Calculated properties

## SnSi3CGe3 (Cm)
B3PW91 results
calculated minimum direct energy gap: 1.047 eV

## Ti2N2S (Cmc21), at 2 GPa
r²SCAN+rVV10 results
calculated minimum direct energy gap: 1.883 eV

## AlIn3P4 (P-43m), +2% uniaxial strain along [110], other dimensions held
GW (G₀W₀@PBEsol) results
calculated minimum direct energy gap: 1.605 eV
expt.: AlIn3P4 (alloy, P63mc): band gap = 2.05 eV (nanostructure, 300 K, cathodoluminescence)

## ordered In0.75Ga0.25P (P-43m), uniaxial [110] strain of -2%
PBE0@PBE results
calculated minimum direct energy gap: 1.878 eV
expt.: In0.75Ga0.25P (P63mc): band gap = 1.6 eV (nanostructure, 10 K, photoluminescence assigned to band-to-band emission)

## lanthanum yttrium oxide (P3m1)
HSE06 results
calculated minimum direct energy gap: 5.999 eV

## LiBSiS4 (I-4)
PBE0@PBE results
calculated minimum direct energy gap: 4.664 eV

## ordered Al0.25Ga0.75As0.25P0.75 (R3m)
LDA results
calculated minimum direct energy gap: 1.172 eV

## ordered TiS0.5Se1.5 (P3m1), in the Sn2SSe3 lattice
r2SCAN results
remark: doubtful: the gap is so narrow that the bands may be crossed or inverted
calculated minimum direct energy gap: 0.132 eV

## Pb2MgF6 (I4/mmm)
r²SCAN+rVV10 results
calculated minimum direct energy gap: 5.358 eV

## WSeTe (P63mc), biaxial ε∥ = -2.25%, (0001) plane
GW (G₀W₀@PBE) results
calculated minimum direct energy gap: 1.599 eV

## ZrGeSi4N8 (Pm), -3.6% biaxial strain in the (001) plane
GLLB-SC results
calculated minimum direct energy gap: 3.922 eV

## KBiHf2O6 (Amm2)
RPBE results
calculated minimum direct energy gap: 4.041 eV